| crystal | symmetry | system | functional | formation energy [eV per atom] | experiment |
|---|---|---|---|---|---|
| Li15Mg6Cu15Sb4 | P-3m1 | - | r²SCAN | -0.34 | - |
| LiIO2F2 | Cmcm | - | r²SCAN+rVV10 | -1.56 | - |
| ScSiB3O8 | P212121 | - | r²SCAN | -2.89 | - |
| Na2PdCuH6 | Fm-3m | - | GGA-PBEsol | -0.21 | - |
| ZnGeN2 | P-4m2 | - | HSE06 | -0.20 | - |
| Cs5Ag3Cl4 | P-3m1 | no spin | vdW-DF3-opt2 | -1.42 | - |
| Mg5CdTe2O12 | P1 | - | PBE0 | -2.01 | - |
| Li3YBr4Cl2 | C2 | - | r²SCAN+rVV10 | -2.04 | - |
| FeIr3 | P4/mmm | - | r²SCAN | -0.06 | - |
| Cs2Sn(OH)6 | R-3 | - | r²SCAN+rVV10 | -1.47 | - |
| Ti2NbRe | F-43m | - | r²SCAN | -0.24 | - |
| Ti3Tc | Immm | - | r²SCAN | -0.32 | - |
| Cu2GaAlS4 | I-4 | - | r²SCAN | -0.84 | - |
| BiTeO3F | P21 | - | r²SCAN+D4 | -1.53 | - |
| ZrGe2 | Cmcm | - | r²SCAN+rVV10 | -0.66 | - |
| ScIrPd2H2 | I4/mmm | - | GGA-PBEsol | -0.51 | - |
| Ac3CuGeO7 | P63 | - | r²SCAN | -2.87 | - |
| KLiZnS2 | I-4m2 | - | r²SCAN | -1.32 | - |
| TmMgZn2 | Fm-3m | - | r²SCAN | -0.36 | - |
| InTe | P63/mmc | - | vdW-DF3-opt2 | -0.28 | InTe (I4/mcm): formation enthalpy = -17.2 kcal/mol, or -0.373 eV/atom (298 K) |
| Tl2Sr2U3O12 | R-3m | - | r²SCAN | -3.00 | - |
| rhombohedral YOF | - | - | HSE06 | -4.05 | formation enthalpy = -1235 kJ/mol (powder, 298 K, oxide melt drop solution calorimetry) |
| Si(PO4)(OH) | C2/c | - | r²SCAN+rVV10 | -2.38 | - |
| Pb2HfS4 | Cmce | - | r²SCAN+rVV10 | -1.07 | - |